## As3In6P2Sb (space group P3m1, No. 156), ε_biax = +1% in the (0001) plane
rev-vdW-DF2 results
mean density of states in a window of roughly ±0.4 eV centred on EF: 0.469 states/eV per atom

## Ga2HfO6Sr (space group Imm2, No. 44)
DFT-PBE results
remark: doubtful: it includes the strain energy of another functional's geometry
enthalpy of formation: -2.47 eV/atom

## SnPtS4, sheet, +3% uniaxial strain along a shortest lattice vector, other dimensions held
DFT-PBEsol results
ionization energy: 6.21 eV

## Ta2O5 (space group Cmmm), +2% biaxial strain in the (100) plane
rVV10 results
calculated minimum direct band gap: 2.746 eV
lab value: unstrained Ta2O5 (Amm2): band gap 4.0 eV (powder, diffuse reflectance)

## cubic perovskite O3PbTi
GW (G0W0@LDA) results
calculated bandgap: 2.80 eV

## fluorite-type CoSi2 (space group Fm-3m, No. 225), under biaxial strain of +2.4% in the (001) plane, other dimensions fixed
CHGNet 0.3.0 (machine-learned potential) results
wavenumber of the lowest-lying optical phonon at the Brillouin zone centre (negative if imaginary): -142.1 cm⁻¹

## ordered Hf0.125Ti0.875Si0.875Ge0.125 (space group Pm, No. 6), ε_biax = +3% in the (001) plane
DFT-PBEsol results
volume per atom: 15.6 Å3/atom

## B6N5P (space group Cm, No. 8)
GFN1-xTB (tight binding) results
calculated bandgap: 3.73 eV

## ordered Si0.5Ge0.5 (space group R-3m, No. 166), ε_[0001] = +0.5%, uniaxial
DFT (LDA) results
lattice parameter a: 3.898 Å
length of lattice vector c: 19.16 Å
ρ: 3.980 g/cm3
avg. NN distance rNN: 2.364 Å
smallest first-neighbour distance of silicon: 2.339 Å
distance from Si to its farthest first-shell neighbor: 2.388 Å

## C3Hf2Ti (space group P-3m1, No. 164)
MS2 results
volume per atom: 11.6 Å3/atom

## FeIrNiPt (space group P2/m, No. 10)
DFT-PBE results
remark: not the ground state
mean density of states in a window of roughly ±0.2 eV centred on EF: 1.071 states/eV per atom
avg. Fermi velocity vF: 3.426 10⁵ m/s
spin polarisation in the vicinity of the Fermi level: -27.46 %
max. atomic spin moment ms: 2.835 μB

## NiPtSi (space group F-43m, No. 216), under biaxial strain of +3% in the (110) plane, other dimensions fixed
DFT-PBE results
mean density of states in a window of roughly ±0.2 eV centred on EF: 0.536 states/eV per atom
avg. Fermi velocity vF: 5.466 10⁵ m/s

## B1 NSc
DFT-PBE results
remark: without LO-TO splitting
top zone-centre optical mode: 283 cm⁻¹
lab value: NSc (Fm-3m): highest zone-centre phonon 340.7 cm⁻¹ (film, spectroscopic ellipsometry)

## wurtzite GaP (space group P63mc, No. 186), ε_biax = +1.5% in the (11-20) plane
DFT-PBEsol results
strain energy Es: 4.858 meV/atom
mean in-plane normal stress in the tension-positive convention: 2.700 GPa

## CsKCl2 (space group R-3m), at 2 GPa
GW (G0W0@PBEsol) results
calculated minimum direct band gap: 7.858 eV

## rock-salt MgS
PBEsol+SOC results
calculated minimum direct band gap: 3.679 eV

## Ga2NCl, sheet
PW91 results
electron affinity χ: 3.61 eV

## CoNi5Y2 (space group R3m, No. 160)
DFT-PBE results
lattice parameter a: 4.953 Å
length of lattice vector c: 48.65 Å

## CuAu-ordered AlGaAs2 (space group P-4m2)
DFT-PBEsol results
enthalpy of formation: -0.37 eV/atom

## CaCdO4Zn2 (space group Amm2, No. 38)
vdW-DF-C09 results
directionally averaged hole effective mass (harmonic mean): 0.642 m₀

## ordered Ta0.25Nb0.75P (space group R-3m, No. 166)
r2SCAN+SOC results
mean density of states in a window of roughly ±0.2 eV centred on EF: 0.722 states/eV per atom

## Ge2SbScTe5 (space group P3m1, No. 156), ε_biax = +0.5% in the (0001) plane
rev-vdW-DF2 results
lattice parameter a: 4.235 Å
length of lattice vector c: 16.99 Å
ρ: 5.976 g/cm3
avg. NN distance rNN: 2.937 Å
smallest first-neighbour distance of scandium: 2.891 Å
distance from Sc to its farthest first-shell neighbor: 3.021 Å

## Li9P2N (space group R-3m), +3% biaxial strain in the (10-10) plane
HSE06@PBE results
calculated minimum direct band gap: 2.008 eV

## Pb2HfNbO6 (space group P4/mmm)
DFT-PBEsol results
volume per atom: 13.6 Å3/atom